First-principles data

crystal  space group  case  theory  result  lab value
α-tungsten carbide  -  -  HSE06  c33 1070 GPa; c44 342.2 GPa; Poisson's ratio νH in the Hill approximation 0.198; polycrystalline longitudinal elastic wave velocity vl 7.363 km s⁻¹; polycrystalline transverse sound velocity 4.520 km s⁻¹; ΘD (elastic) 682.9 K  C33 = 972 GPa (single crystal, ultrasonic pulse-echo), C44 = 328 GPa (single crystal, ultrasonic pulse-echo), Poisson's ratio = 0.22 (hexagonal), longitudinal speed of sound = 7.18 km/s (ceramic, 98.5% dense, sound velocity measurement), transverse speed of sound = 4.18 km/s (ultrasonic), Debye temperature = 493 K (hexagonal, calorimetric, computed per mole of metal atoms, not per mole of all atoms, low-temperature specific heat)
Ti5WRu4  P4/mmm, No. 123  -  PBEsol  c33 403.0 GPa; c44 94.01 GPa; Poisson's ratio νH in the Hill approximation 0.297; polycrystalline longitudinal elastic wave velocity vl 6.234 km s⁻¹; polycrystalline transverse sound velocity 3.352 km s⁻¹; ΘD (elastic) 457.7 K  -
Sc2V3Rh  R-3m, No. 166  -  PBEsol  c33 192.3 GPa; c44 38.81 GPa; Poisson's ratio νH in the Hill approximation 0.415; polycrystalline longitudinal elastic wave velocity vl 5.474 km s⁻¹; polycrystalline transverse sound velocity 2.090 km s⁻¹; ΘD (elastic) 280.7 K  -
HgInPTe  R3m, No. 160  -  PBEsol  c33 98.96 GPa; c44 16.08 GPa; Poisson's ratio νH in the Hill approximation 0.331; polycrystalline longitudinal elastic wave velocity vl 3.432 km s⁻¹; polycrystalline transverse sound velocity 1.724 km s⁻¹; ΘD (elastic) 186.2 K  -
Si4CGe3  P3m1  -  PBEsol  c33 234.1 GPa; c44 49.62 GPa; Poisson's ratio νH in the Hill approximation 0.263; HV (empirical estimate) 7.684 GPa; polycrystalline longitudinal elastic wave velocity vl 6.385 km s⁻¹; polycrystalline transverse sound velocity 3.621 km s⁻¹  -
BaHfAs2O8  P-3m1, No. 164  lattice parameters set to BaHfV2O8 values  r2SCAN  c33 86.83 GPa; c44 37.12 GPa; Poisson's ratio νH in the Hill approximation 0.246; polycrystalline longitudinal elastic wave velocity vl 4.850 km s⁻¹; polycrystalline transverse sound velocity 2.814 km s⁻¹; ΘD (elastic) 364.9 K  -
SrPd2CdAl  I-4m2, No. 119  lattice parameters set to SrPd2GaAl values  PBEsol  c33 154.1 GPa; c44 27.19 GPa; Poisson's ratio νH in the Hill approximation 0.405; polycrystalline longitudinal elastic wave velocity vl 4.251 km s⁻¹; polycrystalline transverse sound velocity 1.697 km s⁻¹; ΘD (elastic) 211.8 K  -
WSTe  P63mc, No. 186  -  r²SCAN+D3(BJ)  c33 61.98 GPa; c44 21.24 GPa; Poisson's ratio νH in the Hill approximation 0.195  -
In3Ag2Co2Sb3  P3m1, No. 156  -  PBEsol  c33 99.55 GPa; c44 35.62 GPa; Poisson's ratio νH in the Hill approximation 0.358; polycrystalline longitudinal elastic wave velocity vl 3.723 km s⁻¹; polycrystalline transverse sound velocity 1.749 km s⁻¹; ΘD (elastic) 213.5 K  -
FeRh2Al4  I4/mmm, No. 139  -  r2SCAN  c33 287.9 GPa; c44 112.1 GPa; Poisson's ratio νH in the Hill approximation 0.257; polycrystalline longitudinal elastic wave velocity vl 7.042 km s⁻¹; polycrystalline transverse sound velocity 4.030 km s⁻¹; ΘD (elastic) 551.8 K  -
Mg2BO3F  R-3c, No. 167  -  r2SCAN  c33 86.08 GPa; c44 5.69 GPa; Poisson's ratio νH in the Hill approximation 0.388  -
GeSi4  I41/amd  -  r2SCAN  c33 159.9 GPa; c44 79.45 GPa; Poisson's ratio νH in the Hill approximation 0.208; HV (empirical estimate) 10.07 GPa; polycrystalline longitudinal elastic wave velocity vl 7.794 km s⁻¹; polycrystalline transverse sound velocity 4.731 km s⁻¹  Si0.8Ge0.2 (alloy, Fd-3m): Poisson's ratio = 0.235 (polycrystal, n-type, ball milled and hot pressed), nanoindentation hardness = 13.7 GPa (polycrystal, n-type, ball milled, spark plasma sintered)
Sc2OsNi  P4/mmm, No. 123  -  HSE06  c33 237.9 GPa; c44 56.79 GPa; Poisson's ratio νH in the Hill approximation 0.276; polycrystalline longitudinal elastic wave velocity vl 5.160 km s⁻¹; polycrystalline transverse sound velocity 2.872 km s⁻¹; ΘD (elastic) 376.8 K  -
niobium tetrafluoride  I4/mmm, No. 139  -  LDA  c33 69.20 GPa; c44 23.59 GPa; Poisson's ratio νH in the Hill approximation 0.244  -
GdLa3O  P4/mmm, No. 123  -  r2SCAN  c33 76.38 GPa; c44 38.14 GPa; largest on-site spin moment 8.019 μ_B; Poisson's ratio νH in the Hill approximation 0.262; polycrystalline longitudinal elastic wave velocity vl 3.475 km s⁻¹; polycrystalline transverse sound velocity 1.975 km s⁻¹  -
LuOs2Ge2  I4/mmm, No. 139  -  r2SCAN  c33 264.9 GPa; c44 60.07 GPa; Poisson's ratio νH in the Hill approximation 0.331; polycrystalline longitudinal elastic wave velocity vl 4.384 km s⁻¹; polycrystalline transverse sound velocity 2.205 km s⁻¹; ΘD (elastic) 284.2 K  -
Rh2Pt2Ni3Al7  P4/mmm, No. 123  -  r2SCAN  c33 226.8 GPa; c44 114.8 GPa; Poisson's ratio νH in the Hill approximation 0.341; polycrystalline longitudinal elastic wave velocity vl 5.717 km s⁻¹; polycrystalline transverse sound velocity 2.810 km s⁻¹; ΘD (elastic) 400.2 K  -
MnCoZn2  I4/mmm, No. 139  -  r2SCAN  c33 185.0 GPa; c44 92.79 GPa; largest on-site spin moment 3.691 μ_B; local orbital moment on the most magnetic species 0.007 μ_B  -
CsRbPdC2  P3m1, No. 156  -  r2SCAN  c33 215.4 GPa; c44 4.33 GPa; Poisson's ratio νH in the Hill approximation 0.329  -
RaPtCl6  R-3m, No. 166  -  BEEF-vdW  c33 57.98 GPa; c44 11.71 GPa; Poisson's ratio νH in the Hill approximation 0.302; polycrystalline longitudinal elastic wave velocity vl 2.442 km s⁻¹; polycrystalline transverse sound velocity 1.300 km s⁻¹; ΘD (elastic) 140.6 K  -
carbon disulfide  P42/mnm, No. 136  -  r²SCAN+D3(BJ)  c33 8.97 GPa; c44 3.58 GPa; Poisson's ratio νH in the Hill approximation 0.338  -
ZrAuGa  P63/mmc, No. 194  -  HSE06  c33 145.3 GPa; c44 55.59 GPa; Poisson's ratio νH in the Hill approximation 0.303; polycrystalline longitudinal elastic wave velocity vl 4.458 km s⁻¹; polycrystalline transverse sound velocity 2.368 km s⁻¹; ΘD (elastic) 299.6 K  -
Mg2Y2O5  P63/mmc, No. 194  lattice parameters set to Mg2Sc2O5 values  r2SCAN  c33 305.6 GPa; c44 40.10 GPa; Poisson's ratio νH in the Hill approximation 0.413; polycrystalline longitudinal elastic wave velocity vl 7.741 km s⁻¹; polycrystalline transverse sound velocity 2.981 km s⁻¹; ΘD (elastic) 436.7 K  -
Ti5W4Ir  P4/mmm, No. 123  -  HSE06  c33 277.9 GPa; c44 57.55 GPa; Poisson's ratio νH in the Hill approximation 0.385; polycrystalline longitudinal elastic wave velocity vl 4.816 km s⁻¹; polycrystalline transverse sound velocity 2.082 km s⁻¹; ΘD (elastic) 280.6 K  -